Calculated properties

Measurements on Rb4Ge(P2Se6)2 (orthorhombic) find a band gap of 2.0 eV. Within PBE+D3, Rb4Ge(P2Se6)2 (Pca21) is found to have a calculated bandgap of 1.28 eV.

When HoPO4 (I41/amd) is measured, the bulk modulus is 152 GPa (zircon, single crystal, 300 K, high-pressure single-crystal XRD). xenotime holmium(III) phosphate was studied in revPBE, where its bulk modulus B equals 125 GPa.

Within vdW-DF2, Ta2AlC MAX phase (P63/mmc) (remark: without LO-TO splitting) is found to have a highest optical phonon frequency at Γ of 603 1/cm.

pentaniobium trisilicide (Nb5Si3) (I4/mcm) was studied in r²SCAN, where its atomisation energy per atom equals 6.51 eV atom⁻¹.